Simulation summary

V4K3CsN8 (P-4m2, tetragonal) by DFT-PBEsol => V/N 17.3 A^3/atom
IrRu2W (Cmcm, orthorhombic) by DFT-HSE06 => V/N 13.9 A^3/atom
FeSbSe (P2_1/c, monoclinic) by DFT-PBEsol => V/N 17.5 A^3/atom
wurtzite GaSb (P6_3mc, hexagonal) by DFT-PBEsol => V/N 28.5 A^3/atom
Co8W (I4/mmm, tetragonal) by DFT-r2SCAN => V/N 11.3 A^3/atom
NbTa2Se6H3 (Cm, monoclinic) by optB88-vdW => V/N 17.4 A^3/atom
Os6TiTa2Mg3 (Cmmm, orthorhombic) by DFT-PBEsol => V/N 15.1 A^3/atom
MgTe2 (Pnnm, orthorhombic) by DFT-PBEsol => V/N 29.5 A^3/atom [observed: MgTe2 (Pa-3): volume = 28.89 Å³/atom (diffraction)]
CsRb3Pd2Se4 (Cm) by DFT-HSE06 => V/N 30.6 A^3/atom
VLuO4 (P2/c, monoclinic) by DFT-PBEsol => V/N 10.8 A^3/atom [observed: VLuO4 (I41/amd): volume = 12.80 Å³/atom (298 K, diffraction)]
SnPd5 (Cmmm, orthorhombic) by DFT-PBEsol => V/N 15.3 A^3/atom
Ga5W4Ta2B3 (C2, monoclinic) by DFT-r2SCAN => V/N 13.9 A^3/atom